Compound & Space group & Case & Theory & Remark & Result & measured \\
\hline
NbW & Amm2 & -0.8% uniaxial strain along [001] & PBEsol & - & near-Fermi-level density of states (DOS, window half-width ≈ 0.2 eV) 0.614 states/eV per atom; E$_{strained}$ − E$_{unstrained}$ 0.799 meV per atom; uniaxial stress (tension positive) -1.783 GPa & - \\
BaRu$_2$Ge$_2$ & Fddd, no. 70 & -1.5% biaxial strain in the (010) plane & r2SCAN & - & near-Fermi-level density of states (DOS, window half-width ≈ 0.2 eV) 0.270 states/eV per atom; E$_{strained}$ − E$_{unstrained}$ 5.864 meV per atom; average in-plane normal stress (+ tensile, − compressive) -2.852 GPa & - \\
Cu$_2$Te & Cmcm, no. 63 & - & HSE06+D3(BJ) & - & near-Fermi-level density of states (DOS, window half-width ≈ 0.2 eV) 0.306 states/eV per atom & - \\
FeCoNi2 & Pmm2 & - & MS2 & - & near-Fermi-level density of states (DOS, window half-width ≈ 0.2 eV) 0.404 states/eV per atom; spin polarization around the Fermi energy -26.51 %; largest local magnetic moment (spin contribution) 2.935 Bohr magnetons & - \\
WPt4 & I4/m & +1.2% biaxial strain in the (110) plane & r2SCAN & - & near-Fermi-level density of states (DOS, window half-width ≈ 0.2 eV) 0.822 states/eV per atom; E$_{strained}$ − E$_{unstrained}$ 5.389 meV per atom; average in-plane normal stress (+ tensile, − compressive) 4.620 GPa & - \\
Ta$_2$Si & I4/mcm, no. 140 & +0.8% uniaxial strain along [110] & vdW-DF3-opt1 & - & near-Fermi-level density of states (DOS, window half-width ≈ 0.2 eV) 0.582 states/eV per atom; E$_{strained}$ − E$_{unstrained}$ 0.847 meV per atom; uniaxial stress (tension positive) 2.286 GPa & - \\
Ru$_7$IrNi$_2$ & P3m1, no. 156 & - & optB86b-vdW & - & near-Fermi-level density of states (DOS, window half-width ≈ 0.2 eV) 0.966 states/eV per atom & - \\
Hf$_2$Ti$_2$NbN$_5$ & R$\bar{3}$m, no. 166 & -1.2% biaxial strain in the (0001) plane & r2SCAN & - & near-Fermi-level density of states (DOS, window half-width ≈ 0.2 eV) 0.341 states/eV per atom; E$_{strained}$ − E$_{unstrained}$ 4.945 meV per atom; average in-plane normal stress (+ tensile, − compressive) -6.215 GPa & - \\
Sn$_2$TaTe$_6$ & C2/m, no. 12 & - & rev-vdW-DF2 & - & near-Fermi-level density of states (DOS, window half-width ≈ 0.2 eV) 0.514 states/eV per atom & - \\
Cu$_2$V$_2$Se$_3$S$_3$ & Pm, no. 6 & - & r²SCAN+D3(BJ) & - & near-Fermi-level density of states (DOS, window half-width ≈ 0.2 eV) 0.544 states/eV per atom & - \\
L10 CoPt & P4/mmm, no. 123 & +3.38% shear strain between [100] and [001] & HSE06 & - & near-Fermi-level density of states (DOS, window half-width ≈ 0.2 eV) 0.296 states/eV per atom; spin polarization around the Fermi energy -25.90 %; largest local magnetic moment (spin contribution) 2.498 Bohr magnetons; E$_{strained}$ − E$_{unstrained}$ -0.321 meV per atom; stress in shear 2.961 GPa & CoPt (P4/mmm): ordered moment 1.7 μB (for Co, on a powder) \\
VW3 & Immm & -0.8% biaxial strain in the (010) plane & AM05 & - & near-Fermi-level density of states (DOS, window half-width ≈ 0.2 eV) 0.399 states/eV per atom; avg. Fermi velocity v$_F$ 7.064 10⁵ m/s & - \\
ThCr2Si2-type BaRh$_2$As$_2$ & I4/mmm, no. 139 & - & r2SCAN & - & near-Fermi-level density of states (DOS, window half-width ≈ 0.2 eV) 0.664 states/eV per atom & - \\
CuIrI6 & C2/m & - & optPBE-vdW & - & near-Fermi-level density of states (DOS, window half-width ≈ 0.2 eV) 0.790 states/eV per atom & - \\
FeRh$_4$ZnCd$_2$ & P4/mmm, no. 123 & - & rVV10 & not the ground state & near-Fermi-level density of states (DOS, window half-width ≈ 0.2 eV) 0.748 states/eV per atom; spin polarization around the Fermi energy 2.05 %; Hill-averaged shear modulus G$_H$ 45.71 GPa; Hill-averaged Young's modulus 124.8 GPa; C11 234.0 GPa; C12 90.18 GPa & - \\
PtCuZn$_4$ & C2/m, no. 12 & - & PBEsol & - & near-Fermi-level density of states (DOS, window half-width ≈ 0.2 eV) 0.300 states/eV per atom & - \\
CuPtO$_3$ & Cmmm, no. 65 & - & WC & - & near-Fermi-level density of states (DOS, window half-width ≈ 0.2 eV) 0.486 states/eV per atom & - \\
NbNi$_2$Al$_3$ & P4/mmm, no. 123 & - & PBEsol & - & near-Fermi-level density of states (DOS, window half-width ≈ 0.2 eV) 0.404 states/eV per atom; Hill-averaged shear modulus G$_H$ 81.06 GPa; Hill-averaged Young's modulus 209.2 GPa; C11 259.4 GPa; C12 107.5 GPa; C13 138.6 GPa & - \\
Pd$_2$Sn$_3$ & P$\bar{3}$m1, no. 164 & on the lattice of Pd2In3 & PBEsol & - & near-Fermi-level density of states (DOS, window half-width ≈ 0.2 eV) 0.451 states/eV per atom & - \\
Rh$_4$NiCu$_5$ & P3m1, no. 156 & -1% biaxial strain in the (0001) plane & r2SCAN & - & near-Fermi-level density of states (DOS, window half-width ≈ 0.2 eV) 0.796 states/eV per atom; spin polarization around the Fermi energy -17.33 %; largest local magnetic moment (spin contribution) 0.813 Bohr magnetons; E$_{strained}$ − E$_{unstrained}$ 3.292 meV per atom; average in-plane normal stress (+ tensile, − compressive) -4.430 GPa & - \\
Ta2GaC MAX phase & P63/mmc & at 8 GPa & SG4 & - & near-Fermi-level density of states (DOS, window half-width ≈ 0.2 eV) 0.352 states/eV per atom & - \\
PrVOSe$_2$ & C2/m, no. 12 & -1% biaxial strain in the (001) plane & PBEsol & - & near-Fermi-level density of states (DOS, window half-width ≈ 0.2 eV) 1.760 states/eV per atom; spin polarization around the Fermi energy 97.65 %; largest local magnetic moment (spin contribution) 1.893 Bohr magnetons; E$_{strained}$ − E$_{unstrained}$ 2.347 meV per atom; average in-plane normal stress (+ tensile, − compressive) -2.022 GPa & - \\
Sn2Ge3 & R3m & - & PBEsol & - & near-Fermi-level density of states (DOS, window half-width ≈ 0.2 eV) 0.060 states/eV per atom & - \\
NiPtBi$_3$ & P2$_1$/m, no. 11 & -0.75% uniaxial strain along [001] & r2SCAN & - & near-Fermi-level density of states (DOS, window half-width ≈ 0.2 eV) 0.499 states/eV per atom & - \\
MgScIr$_4$ & F$\bar{4}$3m, no. 216 & on the lattice of MgYIr4 & r2SCAN & - & near-Fermi-level density of states (DOS, window half-width ≈ 0.2 eV) 0.887 states/eV per atom; Hill-averaged shear modulus G$_H$ 48.83 GPa; Hill-averaged Young's modulus 134.7 GPa; C11 209.5 GPa; C12 175.2 GPa; C44 95.05 GPa & - \\
Hf4MoCN4 & I4mm & - & PBEsol & - & near-Fermi-level density of states (DOS, window half-width ≈ 0.2 eV) 0.372 states/eV per atom & - \\
Cu2InGa4 & C2/m & - & PBEsol & - & near-Fermi-level density of states (DOS, window half-width ≈ 0.2 eV) 0.362 states/eV per atom & - \\
NbIrGa$_5$ & P4/mmm, no. 123 & at 5 GPa & LDA & - & near-Fermi-level density of states (DOS, window half-width ≈ 0.2 eV) 0.454 states/eV per atom & - \\
UCuSn & P63/mmc & +3% biaxial strain in the (0001) plane & PBEsol & - & near-Fermi-level density of states (DOS, window half-width ≈ 0.2 eV) 1.302 states/eV per atom; spin polarization around the Fermi energy 39.39 %; largest local magnetic moment (spin contribution) 2.076 Bohr magnetons; E$_{strained}$ − E$_{unstrained}$ 19.15 meV per atom; average in-plane normal stress (+ tensile, − compressive) 5.182 GPa & - \\
PtNb$_2$S$_4$Se$_2$ & C2/m, no. 12 & +2.4% biaxial strain in the (010) plane, other dimensions held & r²SCAN+D3(BJ) & - & near-Fermi-level density of states (DOS, window half-width ≈ 0.2 eV) 0.173 states/eV per atom; E$_{strained}$ − E$_{unstrained}$ 8.694 meV per atom; average in-plane normal stress (+ tensile, − compressive) 2.681 GPa & - \\
TaRhAuZn & I$\bar{4}$m2, no. 119 & - & PBEsol & - & near-Fermi-level density of states (DOS, window half-width ≈ 0.2 eV) 0.893 states/eV per atom; avg. Fermi velocity v$_F$ 2.458 10⁵ m/s & - \\
ZrVS$_2$Se$_2$ & P$\bar{3}$m1, no. 164 & +2% biaxial strain in the (0001) plane, other dimensions held & rev-vdW-DF2 & doubtful: the average over energy may be far from the value at the Fermi level itself, and can even change the other way & near-Fermi-level density of states (DOS, window half-width ≈ 0.2 eV) 0.358 states/eV per atom & - \\